DFT results

- Cd2Zn4Se3Te3 (space group P3m1), Al substituting for Cd (site 2 of 2), 25% Al: r2SCAN meta-GGA a 4.280 Å, c lattice constant 20.76 Å, mean dopant-site bond length (CN = 4) 2.514 Å, change in cell volume per atom -0.953 %
- YInN$_2$ (space group P4/mmm, tetragonal), Mg-on-In substitution, 1 out of 8: DFT (PBE) a 3.403 Å, c lattice constant 4.813 Å, mean dopant-site bond length (CN = 6) 2.405 Å, change in cell volume per atom -0.746 %
- Ga$_7$AlP$_2$As$_6$ (space group R3, rhombohedral): DFT (PBEsol) a 9.698 Å, c lattice constant 11.89 Å
- TiMoSi4 (space group F222): DFT (PBE) a 4.690 Å, length of lattice vector b 8.284 Å, c lattice constant 8.558 Å, crystallographic density D$_x$ 5.117 g/cc, mean nearest-neighbour distance 2.516 Å, minimum interatomic distance 2.494 Å
- Al$_5$P$_4$As (space group R3m, rhombohedral), Se-on-As substitution, 1 out of 4: DFT-LDA a 3.876 Å, c lattice constant 47.34 Å, mean dopant-site bond length (CN = 4) 2.501 Å, change in cell volume per atom -0.330 %
- C14 Laves phase TaCo$_2$: r2SCAN meta-GGA a 4.711 Å, c lattice constant 7.706 Å, crystallographic density D$_x$ 13.40 g/cc, mean nearest-neighbour distance 2.482 Å, minimum interatomic distance 2.346 Å [measured: a = 4.838, c = 7.835 Å (C14); TaCo2 (α, MgZn2 type, P63/mmc): density = 12.73 g/cm³ (X-ray density, X-ray diffraction)]
- InAl$_2$As$_3$ (space group P3m1, trigonal), Pb-on-Al substitution (site 1 of 2), biaxially strained by -1% in the (0001) plane ({111} in cubic notation), substituted fraction 1/8: DFT (PBEsol) a 4.069 Å, c lattice constant 10.33 Å, mean dopant-site bond length (CN = 4) 2.735 Å, change in cell volume per atom 2.062 %
- Zn$_4$S$_3$Se (space group Pmm2, orthorhombic): DFT (PBEsol) a 3.836 Å, length of lattice vector b 7.677 Å, c lattice constant 5.422 Å
- GaF$_3$ (space group Pm$\bar{3}$m, cubic): DFT (PBEsol) a 3.821 Å, crystallographic density D$_x$ 3.771 g/cc, mean nearest-neighbour distance 1.911 Å, mean separation ⟨d⟩ between gallium and its 6 closest neighbors 1.911 Å [measured: GaF3 (R-3c): density = 4.5 g/cm³]
- TiVSi$_4$ (space group Amm2, orthorhombic): DFT (PBEsol) a 3.550 Å, length of lattice vector b 3.453 Å, c lattice constant 13.01 Å, crystallographic density D$_x$ 4.397 g/cc, mean nearest-neighbour distance 2.467 Å, minimum interatomic distance 2.388 Å
- Ir$_2$PtCu$_2$Al$_3$ (space group Cmm2, orthorhombic), Zn-on-Pt substitution, 1 out of 4: DFT (PBE) a 5.387 Å, length of lattice vector b 7.601 Å, c lattice constant 5.432 Å, mean dopant-site bond length (CN = 12) 2.702 Å, change in cell volume per atom -0.048 %
- diamond-cubic Ge (space group Fd$\bar{3}$m, cubic): DFT (PBEsol) a 5.689 Å, crystallographic density D$_x$ 5.241 g/cc, mean nearest-neighbour distance 2.463 Å, mean separation ⟨d⟩ between germanium and its 4 closest neighbors 2.463 Å [measured: a = 5.657 Å (diamond, 300 K), density = 5.327 g/cm³ (diamond, 298 K)]
- 2H-GaSb: DFT (PBEsol) a 4.306 Å, c lattice constant 7.098 Å, crystallographic density D$_x$ 5.579 g/cc, mean nearest-neighbour distance 2.642 Å, minimum interatomic distance 2.642 Å [measured: GaSb (zincblende, F-43m): density = 5610 kg/m³ (298 K)]
- MnP-type PtGe (space group Pnma, orthorhombic): r2SCAN meta-GGA a 5.775 Å, length of lattice vector b 3.718 Å, c lattice constant 6.117 Å, crystallographic density D$_x$ 13.54 g/cc, mean nearest-neighbour distance 2.484 Å, minimum interatomic distance 2.484 Å [measured: a = 5.75, b = 3.72, c = 6.11 Å (powder, X-ray diffraction, on the paper's own axes)]
- HfZrGe2O8 (space group I-4), N substituting for O (site 2 of 2), 1 in 16: DFT (PBEsol) a 4.875 Å, c lattice constant 10.53 Å, mean shortest interatomic distance from the doping site 1.823 Å, change in cell volume per atom 0.826 %
- MgFeB$_4$ (space group P6/mmm, hexagonal), Li-on-Mg substitution, 1 out of 4: DFT (PBE) a 2.987 Å, c lattice constant 6.625 Å, mean dopant-site bond length (CN = 12) 2.490 Å, change in cell volume per atom -0.858 %
- GeSi$_2$N$_4$ (space group Pm, monoclinic), Bi-on-Ge substitution (site 2 of 2), x_Bi = 12.5%: DFT (PBEsol) a 7.746 Å, length of lattice vector b 2.991 Å, c lattice constant 7.812 Å, mean dopant-site bond length (CN = 4) 2.127 Å, change in cell volume per atom 2.116 %
- wurtzite CdTe (space group P63mc), under +1.6% of biaxial strain in the (0001) plane: DFT (PBEsol) a 4.642 Å [measured: unstrained CdTe (hexagonal, P63mc): a = 4.57, c = 7.47 Å]
- FeSi-type RuSi (space group P213), Ge substituting for Si, 1 in 16: r2SCAN meta-GGA a 4.719 Å, mean dopant-site bond length (CN = 13) 2.741 Å, change in cell volume per atom 0.603 %
- cubic Cs$_3$Sb: DFT (PBE) a 9.351 Å, crystallographic density D$_x$ 4.229 g/cc, mean nearest-neighbour distance 4.049 Å, mean separation ⟨d⟩ between antimony and its 8 closest neighbors 4.049 Å [measured: a = 9.128 Å (powder), density = 4.4 g/cm³ (cubic)]
- FeGaCl6 (space group R3): rev-vdW-DF2 (remark: doubtful: the run may have ended in a false, metastable or unconverged electronic or spin state) a 5.923 Å, c lattice constant 16.95 Å, crystallographic density D$_x$ 3.273 g/cc, mean nearest-neighbour distance 2.279 Å, mean interlayer d-spacing 5.649 Å
- Mg$_3$Zn$_3$S$_5$Se (space group P3m1, trigonal): DFT (PBEsol) a 3.918 Å, c lattice constant 19.30 Å
- MoTaS$_2$Se$_2$ (space group P3m1, trigonal), P-on-S substitution (next to 3 Ta), 1 out of 8: PBE+D3(BJ) a 3.292 Å, c lattice constant 12.32 Å, mean dopant-site bond length (CN = 3) 2.440 Å, change in cell volume per atom -0.040 %
- K$_2$TaSbO$_6$ (space group Fm$\bar{3}$m, cubic), F-on-O substitution, 1 out of 24: DFT (PBEsol) a 8.018 Å, mean dopant-site bond length (CN = 2) 2.122 Å, change in cell volume per atom 2.531 %